Calculated properties

Crystal; Space group; System; experiment; Functional; Remark; Result
B1 InN; -; -; InN (wurtzite, P63mc): Debye temperature = 660 K (calorimetric, calorimetry); CHGNet 0.3.0 (machine-learned potential); -; "modulus of rigidity (Hill average) 34.47 GPa; VRH Young's modulus 92.67 GPa; Poisson's ratio (Voigt–Reuss–Hill average) 0.344; aggregate compressional wave velocity V_P 4.231 km s⁻¹; isotropic aggregate V_S 2.062 km s⁻¹; Debye temperature from elastic constants 291.9 K"
Ti4SiPd; P-6m2; -; -; PET-OMat-S (machine-learned potential); -; "modulus of rigidity (Hill average) 43.06 GPa; VRH Young's modulus 116.1 GPa; second-order elastic constant C11 202.3 GPa; second-order elastic constant C12 130.7 GPa; second-order elastic constant C13 73.40 GPa; second-order elastic constant C33 196.2 GPa"
KLaHf2O6; P4/mmm; -; -; GGA-PBE; -; "modulus of rigidity (Hill average) 90.24 GPa; VRH Young's modulus 228.2 GPa; second-order elastic constant C11 307.3 GPa; second-order elastic constant C12 67.54 GPa; second-order elastic constant C13 92.69 GPa"
In3Ga2AlP6; C222; on the lattice of In3Ga2AlAs6; -; PET-OMAD-S (machine-learned potential); -; "modulus of rigidity (Hill average) 33.43 GPa; VRH Young's modulus 79.40 GPa; Poisson's ratio (Voigt–Reuss–Hill average) 0.188; aggregate compressional wave velocity V_P 4.788 km s⁻¹; isotropic aggregate V_S 2.969 km s⁻¹; Debye temperature from elastic constants 331.4 K"
ZnGeN2; R3m; -; -; GGA-PBEsol; -; "modulus of rigidity (Hill average) 79.30 GPa; VRH Young's modulus 204.6 GPa; second-order elastic constant C11 288.4 GPa; second-order elastic constant C12 116.4 GPa; second-order elastic constant C13 83.69 GPa; second-order elastic constant C33 318.0 GPa"
TiTa3Co8; P3m1; -; -; EAM (force field); -; "modulus of rigidity (Hill average) 62.68 GPa; VRH Young's modulus 168.9 GPa; second-order elastic constant C11 280.9 GPa; second-order elastic constant C12 139.5 GPa; second-order elastic constant C13 132.4 GPa; second-order elastic constant C33 289.6 GPa"
La4Ga2N5; C2/m; -; -; PET-OMat-S (machine-learned potential); -; "modulus of rigidity (Hill average) 35.80 GPa; VRH Young's modulus 94.82 GPa; Poisson's ratio (Voigt–Reuss–Hill average) 0.325; aggregate compressional wave velocity V_P 4.629 km s⁻¹; isotropic aggregate V_S 2.359 km s⁻¹; Debye temperature from elastic constants 300.5 K"
TiSiO4; Cmmm; -; -; rigid-ion Morse (force field); -; "modulus of rigidity (Hill average) 128.7 GPa; VRH Young's modulus 332.8 GPa"
2H-WS2; P63/mmc; -; WS2 (P63/mmc): Young's modulus = 302.4 GPa (monolayer); GFN1-xTB (tight binding); doubtful: it relaxed to a cell whose proportions differ from the given one's by over 8%; "modulus of rigidity (Hill average) 36.80 GPa; VRH Young's modulus 92.50 GPa; second-order elastic constant C11 204.9 GPa; second-order elastic constant C12 40.10 GPa; second-order elastic constant C13 15.31 GPa"
MnFe2Ni9; P4/mmm; -; -; SevenNet-l3i5 (machine-learned potential); -; "modulus of rigidity (Hill average) 75.95 GPa; VRH Young's modulus 198.5 GPa; second-order elastic constant C11 228.5 GPa; second-order elastic constant C12 142.9 GPa; second-order elastic constant C13 141.1 GPa; second-order elastic constant C33 234.2 GPa"
6H-SiC; -; -; shear modulus = 183 GPa (α (mainly 6H), ceramic, pressureless sintered with B, residual graphite, density 3.163 g/cm3, ultrasonic wave speeds), Young's modulus = 448 GPa (6H), C11 = 501 GPa (6H, 300 K), C12 = 92 GPa (6H, 300 K, ultrasonic resonance), C13 = 52 GPa (6H), C33 = 550 GPa (6H); PET-OMAD-S (machine-learned potential); -; "modulus of rigidity (Hill average) 175.8 GPa; VRH Young's modulus 413.6 GPa; second-order elastic constant C11 468.9 GPa; second-order elastic constant C12 113.5 GPa; second-order elastic constant C13 56.67 GPa; second-order elastic constant C33 524.1 GPa"
La2NiAlO6; P4/mmm; -; -; CHGNet 0.3.0 (machine-learned potential); -; "modulus of rigidity (Hill average) 71.17 GPa; VRH Young's modulus 184.7 GPa; second-order elastic constant C11 264.1 GPa; second-order elastic constant C12 111.7 GPa; second-order elastic constant C13 101.7 GPa; second-order elastic constant C33 218.2 GPa"
zincblende BP; -; -; shear modulus = 157 GPa (polycrystal, derived from nanoindentation modulus and X-ray bulk modulus), Young's modulus = 324 GPa, C11 = 315 GPa (cubic, single crystal, 298 K), C12 = 100 GPa (zincblende, 298 K, Brillouin scattering), C44 = 160 GPa (zincblende, 298 K, Brillouin scattering); GGA-PBEsol; -; "modulus of rigidity (Hill average) 163.6 GPa; VRH Young's modulus 371.0 GPa; second-order elastic constant C11 345.9 GPa; second-order elastic constant C12 80.69 GPa; second-order elastic constant C44 188.2 GPa"
Ca2FeNiO6; P4/mmm; -; -; PET-OMat-S (machine-learned potential); -; "modulus of rigidity (Hill average) 62.05 GPa; VRH Young's modulus 158.8 GPa; second-order elastic constant C11 229.4 GPa; second-order elastic constant C12 67.00 GPa; second-order elastic constant C13 67.90 GPa; second-order elastic constant C33 218.7 GPa"
In2GeSnO7; Cm; -; -; MACE-MPA-0+D3(BJ) (machine-learned potential); -; "modulus of rigidity (Hill average) 41.49 GPa; VRH Young's modulus 109.2 GPa; Poisson's ratio (Voigt–Reuss–Hill average) 0.316; aggregate compressional wave velocity V_P 5.176 km s⁻¹; isotropic aggregate V_S 2.687 km s⁻¹; Debye temperature from elastic constants 371.5 K"
NdGaGe; P-6m2; -; -; MACE-MPA-0 (machine-learned potential); not the ground state; "modulus of rigidity (Hill average) 46.34 GPa; VRH Young's modulus 114.2 GPa; second-order elastic constant C11 127.4 GPa; second-order elastic constant C12 48.67 GPa; second-order elastic constant C13 40.28 GPa; second-order elastic constant C33 127.7 GPa"